Computed values

| formula | symmetry | theory | result | experimental value |
|---|---|---|---|---|
| monoclinic C10H8N2O4 | No. 4 | r2SCAN+rVV10 | average volume per atom 9 A^3/atom | volume 9.71 Å³/atom (120 K, diffraction) |
| Y3MgPd4 | P4/mmm | r2SCAN meta-GGA | minimum magnesium–palladium bond distance d_min 2.95 Å; minimum yttrium–palladium bond distance d_min 2.95 Å | - |